| compound | space group | system | method | calculated smallest direct gap [eV] | expt. |
|---|---|---|---|---|---|
| InGaN2 | P3m1 | - | HSE06 | 1.257 | In0.5Ga0.5N (alloy, wurtzite, P63mc): band gap 1.75 eV (film, 295 K, optical absorption) |
| ordered W0.5Mo0.5S1.75Se0.25 | Cm | uniaxial strain ε = +1% along [001] | rev-vdW-DF2 | 1.429 | - |
| HfN2OTi | Cm | - | PBE | 1.762 | - |
| indium gallium aluminum phosphide In2Ga3AlP6 | Cm | uniaxial strain ε = -1.5% along [010] | PBE0@PBE | 2.704 | - |
| Pb6SeTe5 | P2/m | applied [100]–[001] shear of +3% | PBE | 0.607 | - |
| aluminum nitride (AlN) | - | uniaxial strain ε = -1.5% along [11-20] | rev-vdW-DF2 | 4.473 | unstrained AlN (hexagonal, P63mc): band gap 6.0 eV |
| tetragonal perovskite BTO | - | - | HSE06 | 3.834 | smallest direct gap 3.13 eV (tetragonal, single crystal, 298 K, from k^2 extrapolation, optical absorption edge) |
| 3C-silicon carbide | - | +1% biaxial strain parallel to (001), zero out-of-plane strain | SCAN | 5.013 | unstrained SiC (3C, F-43m): smallest direct gap 5.8 eV (X5v-X1c critical point transition, assigned with band calculation, reflectivity) |